## Ba3TiO5 [I4/mcm]
RPBE results
computed E$_{gap}$: 2.91 eV

## TiSiO4 [F-43m], at 4 GPa
PBE0 results
computed E$_{gap}$: 6.74 eV

## In$_2$TaVO$_8$ [Amm2, #38], -2.4% [010] uniaxial strain
DFT (PBEsol) results
computed E$_{gap}$: 3.17 eV

## Cs$_4$H$_4$Se$_3$SO$_{16}$ [P1, #1], sheared by +6.75% between the [100] and [010] axes
HSE06@PBE results
computed E$_{gap}$: 5.76 eV

## Sn$_4$Ge$_5$C [R3m, #160]
DFT (PBEsol) results
computed E$_{gap}$: 0.00 eV

## CaHf$_2$O$_5$ [Cmcm, #63], +1.5% biaxial strain parallel to (001)
HSE06@PBE results
computed E$_{gap}$: 6.33 eV

## WO$_3$ (tungsten trioxide) [Pm$\bar{3}$m, #221]
DFT (PBE) results
computed E$_{gap}$: 0.66 eV
measured: WO3 (P21/c): band gap 2.6 eV

## Os2P2NF [Pc]
HSE06@PBE results
computed E$_{gap}$: 1.09 eV

## HfPtS2Se2 [P2/m]
PBE+D3(BJ) results
computed E$_{gap}$: 0.45 eV

## BiSbSeTe$_2$, freestanding sheet, in-plane strain: +1.5%, biaxial
HSE06@PBE results
computed E$_{gap}$: 1.14 eV

## Sr2CaWO6 [Fm-3m], at 2 GPa
HSE06@PBE results
computed E$_{gap}$: 4.68 eV
measured: Sr2CaWO6 (P21/c) at ambient pressure: optical gap 3.6 eV (at room temperature, from the onset of optical absorption)

## Zr2Ti2CrN5 [Immm], +1.5% uniaxial strain along [100]
DFT (PBEsol) results
computed E$_{gap}$: 0.00 eV

## In$_2$GaAlO$_6$ [P$\bar{6}$m2, #187]
HSE06@PBE results
computed E$_{gap}$: 3.45 eV

## Bi$_2$ScSbSe$_2$Te$_4$, freestanding sheet, in-plane strain: +3%, biaxial
hybrid DFT (HSE06) results
computed E$_{gap}$: 1.22 eV

## HfOHCl [Pmm2, #25]
DFT (LDA) results
computed E$_{gap}$: 0.00 eV

## Zn$_2$SSe [P3m1, #156], +0.75% biaxial strain parallel to (0001)
HSE06@PBE results
computed E$_{gap}$: 2.77 eV

## Cd$_3$Se$_2$Te [P$\bar{3}$m1, #164]
WC results
computed E$_{gap}$: 0.00 eV

## In$_2$AlAs$_3$ [Cc, #9], +2% biaxial strain parallel to (010)
HSE06@PBE results
computed E$_{gap}$: 0.72 eV

## BaPbHf$_2$O$_6$ [Pmm2, #25], +0.8% [001] uniaxial strain
DFT (PBE) results
computed E$_{gap}$: 3.39 eV

## In$_3$PSb$_2$ [I$\bar{4}$m2, #119], +1.5% biaxial strain in (001), no Poisson relaxation
B3LYP results
computed E$_{gap}$: 0.29 eV

## zincblende SiGe [F$\bar{4}$3m, #216]
GW (G₀W₀@PBE) results
computed E$_{gap}$: 0.99 eV
measured: Si0.5Ge0.5 (alloy, amorphous): optical gap 1.43 eV (film, hydrogenated a-Si,Ge:H, about 50 at.% Ge, magnetron sputtered, Tauc plot)

## Ge$_3$Si$_5$C$_4$ [Pm, #6], -1.6% biaxial strain parallel to (100)
DFT (LDA) results
computed E$_{gap}$: 0.00 eV

## TaSi5C5Sn [P3m1]
DFT (PBEsol) results
computed E$_{gap}$: 0.00 eV

## zincblende cadmium sulfide, sheared by +3% between the [001] and [110] axes
DFT (PBEsol) results
computed E$_{gap}$: 0.91 eV
measured: unstrained CdS (F-43m): band gap 2.5 eV

## B1 lead telluride, +2.4% [001] uniaxial strain
DFT (LDA) results
computed E$_{gap}$: 0.58 eV
measured: unstrained PbTe (rock salt, Fm-3m): band gap 0.19 eV (4 K, earlier experiment)

## zincblende mercury selenide [F$\bar{4}$3m, #216], +2.4% biaxial strain parallel to (111)
r2SCANh results
remark: doubtful: the step to a band edge, which was taken from another method's bands, may not hold here
computed E$_{gap}$: 0.25 eV
measured: unstrained HgSe (F-43m): band gap 0.0 eV (zero-gap material)

## ScGaAl$_2$N$_4$ [P3m1, #156], +1.5% biaxial strain parallel to (0001)
PBE0 results
computed E$_{gap}$: 5.06 eV

## SnSi$_2$O$_6$ [C2, #5], +1.5% biaxial strain in (001), no Poisson relaxation
WC results
computed E$_{gap}$: 3.34 eV

## SnSi2Ge3 [Cm], Imm2 order
GW (G₀W₀@PBE) results
computed E$_{gap}$: 0.61 eV

## Ba$_2$CrReO$_6$ [Fm$\bar{3}$m, #225], fixed Sr$_2$CrReO$_6$ cell
DFT (PBEsol) results
remark: doubtful
computed E$_{gap}$: 0.00 eV

## Sr2ZrRuO6 [P4/mmm]
DFT (r2SCAN) results
remark: not the ground state
computed E$_{gap}$: 0.00 eV

## WMoSeTe2S [P3m1], +0.5% biaxial strain in the (0001) plane
hybrid DFT (HSE06) results
computed E$_{gap}$: 0.88 eV